First-principles data

Task: estimate the r2SCAN meta-GGA result for SrGeOS (space group Pbcm, orthorhombic).
Answer: distance to the convex hull 105 meV/atom, atomization energy per atom 4.71 eV atom⁻¹ and crystallographic density Dx 3.97 g/cm³

Q: What does r2SCAN meta-GGA give for Pd3In2Sb2 (space group P21/c, monoclinic)?
A: The Sb quadrupolar coupling magnitude is 272 MHz and the highest NQR transition frequency for Sb is 81.3 MHz.

Task: estimate the r2SCAN meta-GGA result for CaPd4In3 (space group P4/mmm, tetragonal).
Answer: elastic constant C11 169 GPa, elastic constant C12 59.0 GPa, elastic constant C13 92.1 GPa, elastic constant C33 127 GPa, elastic constant C44 42.3 GPa and elastic constant C66 18.3 GPa

Task: estimate the r2SCAN+U shifted to the HSE06 gap result for CsRb2UF8 (space group I-4m2, tetragonal).
Answer: direct absorption edge (α = 1 μm⁻¹) 5.66 eV, calculated absorption threshold measured from the band-gap energy 2.26 eV, direct absorption edge (α = 10 μm⁻¹) 5.71 eV, absorption coefficient at 589 nm from direct transitions 0.00 per μm and η_max of an ideal 0.5 μm thick solar cell (direct transitions only) 0.0 %

Task: estimate the r2SCAN+rVV10 result for C23H14O3 (space group P-1, triclinic).
Answer: density-of-states mass of conduction electrons 9.6 m_e, effective density of states at the conduction band edge at 300 K 7.5e+20 per cm³, energy separation to the next conduction band 0.00 eV, mh* 13 m_e, effective hole mass for density of states calculations 9.9 m_e and effective density of states at the valence band edge at 300 K 7.8e+20 per cm³

Task: estimate the r2SCAN meta-GGA result for Ni5PtAl2 (space group Pbam, orthorhombic).
Answer: average Bader volume per Ni atom 12.6 Å3, average Bader volume per Pt atom 20.3 Å3 and average Bader volume per Al atom 5.1 Å3

Q: What does r2SCAN meta-GGA give for Ti3SiN2 (space group P63/mmc, hexagonal)?
A: The volume-normalized absorption cross section of a small nanosphere in water (400–700 nm) is 19 μm²/μm³ and the volume-normalized absorption cross section of a small nanosphere in water (700–1350 nm) is 2.7 μm²/μm³.

Q: What does r2SCAN meta-GGA give for WMo6Cr (space group P4/mmm, tetragonal)?
A: The imaginary part of the interband dielectric function at 0.5 eV is 116, the imaginary part of the interband dielectric function at 0.75 eV is 117, the imaginary part of the interband dielectric function at 1 eV is 52, the imaginary part of the interband dielectric function at 1.25 eV is 35, the imaginary part of the interband dielectric function at 1.5 eV is 29 and the imaginary part of the interband dielectric function at 2 eV is 29.

Q: What does r2SCAN meta-GGA give for LiPuS2 (space group R-3m, rhombohedral)?
A: The electron effective mass is 12.00 m_e.

Task: estimate the r2SCAN meta-GGA result for Sc5Ga2As (space group Amm2, orthorhombic).
Answer: compression modulus 83 GPa

Task: estimate the HSE06 hybrid DFT result for stannic fluoride (SnF4) (space group I4/mmm, tetragonal).
Answer: calculated energy band gap 5.67 eV

Task: estimate the r2SCAN meta-GGA result for Y4Rh7Ge6 (space group Im-3m, cubic).
Answer: elastic constant C11 238 GPa, elastic constant C12 96.6 GPa and elastic constant C44 93.4 GPa

Q: What does r2SCAN + SOC give for magnesium indate (MgIn2O4) (space group Cm, monoclinic)?
A: The bandgap (r2SCAN, SOC included) is 1.96 eV.

Q: What does r2SCAN meta-GGA give for Cr2Pu3N6 (space group I4/mmm, tetragonal)?
A: The ρλ along the worst axis is 312 ×10⁻¹⁶ Ω m².

Task: estimate the r2SCAN meta-GGA result for K3MgPu2O9 (space group P-3m1, trigonal).
Answer: net spin moment μS from a spin-orbit calculation 0.90 μB per formula unit

Q: What does r2SCAN meta-GGA give for BaScSi (space group P4/nmm, tetragonal)?
A: The DOS at the Fermi level is 0.44 per eV per atom.

Task: estimate the r2SCAN shifted to the HSE06 gap result for SrB2O4 (space group P21/c).
Answer: refractive index n (λ → ∞) 1.68, ε∞ 2.82, 589 nm refractive index 1.69, Δn(λ → ∞) 0.015, birefringence at 589 nm 0.016 and Abbe number (νd) 89
As measured, SrB2O4 (Pbcn) has a refractive index of 1.66 (powder, at 589 nm, greatest principal value, grain immersion).

Task: estimate the r2SCAN+U result for In2VF4 (space group Pbam, orthorhombic).
Answer: number of electrons in occupied 2p states per F atom 5.6 and occupied F 2p band centre relative to EF -6.48 eV

Task: estimate the r2SCAN meta-GGA result for 99Ru Mössbauer spectroscopy of Mn6FeRu (space group Cmmm, orthorhombic).
Answer: chemical isomer shift of Ru relative to ruthenium metal -0.10 mm/s, Ru quadrupole interaction eQV_zz -0.03 mm/s, ruthenium electric field gradient (Vzz) -0.33 ×10²¹ V/m² and Ru-site field-gradient asymmetry parameter 0.75

Task: estimate the r2SCAN meta-GGA result for BaMg4Si3 (space group P4/mmm, tetragonal).
Answer: ΔEf -0.34 eV atom⁻¹

Q: What does r2SCAN+rVV10 give for RbCrTe2 (space group R3m, rhombohedral)?
A: The net magnetization is 0.75 μ_B/atom.

Q: What does HSE06 hybrid DFT give for Rb2CuAs (space group Cmcm, orthorhombic)?
A: The calculated energy band gap is 1.80 eV.

Q: What does HSE06 hybrid DFT give for Ba2TmAg5S6 (space group C2/m, monoclinic) (remark: 4f levels left out)?
A: The calculated minimum direct band gap is 2.41 eV.

Q: What does r2SCAN+rVV10 give for YSbSe3 (space group P21/m, monoclinic)?
A: The elastic constant C11 is 73.1 GPa, the elastic constant C12 is 23.6 GPa, the elastic constant C13 is 22.9 GPa, the elastic constant C22 is 81.2 GPa, the elastic constant C23 is 17.7 GPa and the elastic constant C33 is 31.8 GPa.